ScPb2TaO6 [Amm2] / revPBE / calculated smallest direct gap: 3.029 eV
CuPt-ordered InGaP2 [R3m] / HSEsol / calculated smallest direct gap: 1.497 eV; vs experiment: band gap 1.85 eV (CuPt-ordered, 298 K, ordered alloy, smallest gap observed)
In2GaAlO6 [Cm], +3% biaxial strain in the (001) plane / HSE06+D4 / calculated smallest direct gap: 2.731 eV
ZrSiO4 [I41/amd] / PBEsol / calculated smallest direct gap: 4.954 eV
Na6Cl5Br [Cmmm] / PBE0@PBE / calculated smallest direct gap: 6.810 eV
HfTiZr2O8 [I-42m], +1.5% uniaxial strain along [001], other dimensions held / PBEsol / calculated smallest direct gap: 3.556 eV
GaAl3N4 [P3m1] / GW (G₀W₀@PBEsol) / calculated smallest direct gap: 4.837 eV; vs experiment: Al0.75Ga0.25N (alloy, wurtzite, P63mc): band gap 5.25 eV (film, 300 K, deep-UV photoluminescence)
TlO4Cl [F-43m] / HSE06@PBE / calculated smallest direct gap: 6.223 eV
Li2Si2O5 [Ccc2] / HSE06@PBE / calculated smallest direct gap: 7.185 eV
Mg2Zn3Se2Te3 [R3m] / PBE / calculated smallest direct gap: 0.685 eV
CdZnO2 [P3m1] / HSEsol / calculated smallest direct gap: 1.365 eV
Sn2Ge3SiN8 [C2/m] / AM05 / calculated smallest direct gap: 0.905 eV
defect chalcopyrite CdGa2Se4 [I-4], -1% biaxial strain in the (110) plane / HSE06@PBE / calculated smallest direct gap: 2.250 eV; vs experiment: unstrained CdGa2Se4 (I-4): smallest direct gap 2.5 eV (photoconductivity)
Pb3ZrSn2O9 [P-3m1], on the lattice of Pb3ZrTi2O9 / PBE0 / calculated smallest direct gap: 4.635 eV
Mg4SnSiO8 [P3m1] / HSE06@PBE / calculated smallest direct gap: 4.788 eV
CdZn5O6 [P3m1] / PBE0@PBE / calculated smallest direct gap: 2.460 eV